Within SevenNet-0+D3(BJ) (machine-learned potential), monoclinic Al3Ga3N2P4 (space group #8) (-1.6% (010) biaxial strain) is found to have a cell volume per atom of 17.0 A^3/atom.

tetragonal ordered Mg0.5Zn0.5I2 (space group #141) was studied in PBE, where its cell volume per atom equals 35.0 A^3/atom.

Sn2GeSi (space group P21/m) was studied in LDA, where its cell volume per atom equals 26.5 A^3/atom.

Within PET-OMat-S (machine-learned potential), orthorhombic titanium tungsten oxide (TiWO5) (space group #38) (+2.4% (001) biaxial strain) is found to have a cell volume per atom of 13.9 A^3/atom.

θ-alumina was studied in r2SCAN, where its cell volume per atom equals 9.4 A^3/atom. As measured, Al2O3 (C2/m) has a volume of 9.37 Å³/atom (diffraction).

cubic ruthenium germanide (RuGe) (space group #221) was studied in PBEsol, where its cell volume per atom equals 13.5 A^3/atom.

Within SevenNet-l3i5 (machine-learned potential), tetragonal calcium fluoride (space group #136) is found to have a cell volume per atom of 16.4 A^3/atom. In the lab, CaF2 (Fm-3m) shows a volume of 13.59 Å³/atom (diffraction).

Within PBE, monoclinic ordered Sn0.375Ge0.625 (space group #8) is found to have a cell volume per atom of 28.5 A^3/atom.

α-cristobalite silica was studied in Tersoff (force field), where its cell volume per atom equals 15.3 A^3/atom. In the lab, it shows a volume of 14.35 Å³/atom (diffraction).

hexagonal niobium molybdenum nitride (NbMo3N4) (space group #187) (+1% (10-10) biaxial strain) was studied in PBEsol, where its cell volume per atom equals 10.2 A^3/atom.

tetragonal ordered K0.5Na1.5Ga3 (space group #107) (-1.5% (001) biaxial strain) was studied in PET-MAD-S 1.6 (machine-learned potential), where its cell volume per atom equals 23.7 A^3/atom.

monoclinic ordered Sn0.25Ge0.125Si0.625 (space group #8) (-2% axial strain in the [100] direction) was studied in GFN1-xTB (tight binding), where its cell volume per atom equals 24.1 A^3/atom.

orthorhombic hafnium cobalt nickel germanide (HfCo5NiGe6) (space group #35) was studied in PBEsol, where its cell volume per atom equals 12.8 A^3/atom.

Within PET-OMat-S (machine-learned potential), monoclinic ordered W0.25Mo0.75 (space group #12) (-0.5% (010) biaxial strain) is found to have a cell volume per atom of 15.8 A^3/atom.

Within rSCAN, YAlO3 (space group R3m) is found to have a cell volume per atom of 12.2 A^3/atom. In the lab, YAlO3 (P63/mmc) shows a volume of 12.34 Å³/atom (diffraction).

Within PBEsol, NaCl-type strontium selenide (+1% (001) biaxial strain) is found to have a cell volume per atom of 30.2 A^3/atom. Experiment gives unstrained SrSe (Fm-3m) a volume of 30.23 Å³/atom (diffraction).